Calculated properties

Within PBEsol, hexagonal BaAg2Al3 (P6/mmm, #191) is found to have a mean density of states in a window of roughly ±0.2 eV centred on EF of 0.364 states/eV per atom, a shear modulus (VRH average) of 39.79 GPa, a Hill-averaged Young's modulus of 100.6 GPa, an elastic stiffness c11 of 110.5 GPa, an elastic stiffness c12 of 45.78 GPa and an elastic stiffness c13 of 47.55 GPa.
Within PBEsol+D3, monoclinic Li2ZnSnSe2Te2 (C2, #5) is found to have a ΔEf of -0.61 eV per atom.
Within LDA, monoclinic Al4N3P (Cm, #8) is found to have a ΔEf of -1.21 eV per atom.
orthorhombic gallium orthotantalate (Cmmm, #65) (+1% axial strain in the [100] direction) was studied in QSGW, where its calculated minimum direct band gap equals 4.652 eV.
Within QSGW, rutile germanium oxide (+2% axial strain in the [001] direction) is found to have a calculated minimum direct band gap of 5.002 eV. When unstrained GeO2 (rutile, P42/mnm) is measured, the band gap is 4.6 eV (single crystal, spectroscopic ellipsometry).
Within PBEsol, tetragonal Pt5Mg (P4/mmm, #123) (remark: without LO-TO splitting) is found to have a top zone-centre optical mode of 301 1/cm.
Within HISS, monoclinic Lu2NbBiO8 (C2, #5) is found to have a calculated band gap of 3.77 eV.
Within HSE06, trigonal LaScNi2Sn2 (P-3m1, #164) (shear strain of +1.5% between the [11-20] and [0001] directions) is found to have a calculated band gap of 0.00 eV.
Within HSE06, tetragonal AgCuZnAl (P4mm, #99) is found to have a mean density of states in a window of roughly ±0.2 eV centred on EF of 0.167 states/eV per atom and a Fermi velocity averaged over the Fermi surface of 12.64 10⁵ m/s.
Within PET-OMAD-S (machine-learned potential), rhombohedral BaPdCuGa (R3m, #160) (remark: without LO-TO splitting) is found to have a top zone-centre optical mode of 204 1/cm.
monoclinic ordered Cd0.5Hg0.25Zn0.25Se (Cm, #8) ((001) in-plane biaxial strain of +1.6%, no out-of-plane cell relaxation) was studied in r2SCAN, where its calculated minimum direct band gap equals 0.556 eV.
Within PET-OMat-S (machine-learned potential), LiCd2GaS4 (I-42m) is found to have a mean atomic volume of 23.3 Å³ per atom.
Ba4SeTe3 (Cmmm) was studied in PBEsol, where its min. optical phonon freq. at Γ (imag. as negative) equals 42.68 1/cm.
Within r2SCAN, tetragonal niobium trialuminide (P4/mmm, #123) (remark: without LO-TO splitting) is found to have a top zone-centre optical mode of 308 1/cm.
Within HSE06, monoclinic scandium sesquiselenide (C2/m, #12) is found to have a calculated minimum direct band gap of 1.774 eV. Measurements on Sc2Se3 (Fddd) find a band gap of 2.13 eV.
Within MACE-MPA-0 (machine-learned potential), tetragonal cesium tin tribromide (I4/mcm, #140) (remark: without LO-TO splitting) is found to have a top zone-centre optical mode of 166 1/cm.
cubic BaLa3Pd (Pm-3m, #221) was studied in PBEsol, where its min. optical phonon freq. at Γ (imag. as negative) equals -44.13 1/cm.
Within r2SCAN, hexagonal CsBaCO3F (P-6m2, #187) is found to have an effective mass of electrons of 0.54 m₀.
rhombohedral ordered InP0.2Sb0.8 (R3m, #160) (-3% (0001) biaxial strain) was studied in LDA, where its mean density of states in a window of roughly ±0.2 eV centred on EF equals 0.051 states/eV per atom.
orthorhombic ordered Ge0.5Si0.5O2 (Cmmm, #65) was studied in r2SCAN, where its theoretical density equals 5.346 g/cm3, its avg. NN distance rNN equals 1.803 Å, its unit-cell edge length a equals 6.045 Å, its lattice constant b equals 6.111 Å, its c equals 2.770 Å and its average nearest-neighbor distance at the 6-coordinate Ge site equals 1.873 Å.
Within SevenNet-0 (machine-learned potential), orthorhombic Mg2CdO3 (Immm, #71) is found to have a ΔEf of -2.10 eV per atom.
orthorhombic BaLa2Zn2 (Cmmm, #65) was studied in r2SCAN, where its theoretical density equals 5.409 g/cm3, its avg. NN distance rNN equals 3.146 Å, its unit-cell edge length a equals 4.578 Å, its lattice constant b equals 18.56 Å, its c equals 3.945 Å and its average nearest-neighbor distance at the 6-coordinate La site equals 3.174 Å.
RhPt5 (C2/m) (+3.6% uniaxial strain along [100]) was studied in r2SCAN+SOC, where its calculated band gap equals 0.00 eV.
monoclinic CaSnC4N4S4 (C2, #5) was studied in HSE06, where its average nearest-neighbor distance at the 8-coordinate Sn site equals 2.995 Å.
Within HSE06+BSE, trigonal RbLiZnO2 (P3m1, #156) is found to have a refractive index at λ = 589 nm from the Bethe–Salpeter equation of 2.028.
Within r2SCAN+rVV10, SnPb2O4 (P1) (+1.5% biaxial strain in the (001) plane) is found to have a calculated minimum direct band gap of 2.340 eV.
cubic ScNi4Cu (F-43m, #216) was studied in PBEsol, where its mean density of states in a window of roughly ±0.2 eV centred on EF equals 1.038 states/eV per atom, its shear modulus (VRH average) equals 86.35 GPa, its Hill-averaged Young's modulus equals 223.0 GPa, its elastic stiffness c11 equals 274.8 GPa, its elastic stiffness c12 equals 129.8 GPa and its elastic stiffness c44 equals 97.01 GPa.
Within r2SCAN, CaNiRuSi2 (I-4m2) (on the lattice of CaPdRuSi2) is found to have an avg. NN distance rNN of 2.534 Å and an average nearest-neighbor distance at the 4-coordinate Ni site of 2.372 Å.
Within HISS+SOC, tetragonal TaTi4Al5 (P4/mmm, #123) is found to have a mean density of states in a window of roughly ±0.2 eV centred on EF of 0.492 states/eV per atom.
Within LDA, MgHg7SSe7 (P3m1) (remark: doubtful: it includes the strain energy of another functional's geometry) is found to have a ΔEf of -0.31 eV per atom.
Within LDA, SrAgSeCl (P4/nmm) (remark: doubtful) is found to have an average ε∞ of 6.707 and a directionally averaged long-wavelength refractive index of 2.590.
Within r2SCAN, Ag2In (Immm) is found to have a mean atomic volume of 19.0 Å³ per atom.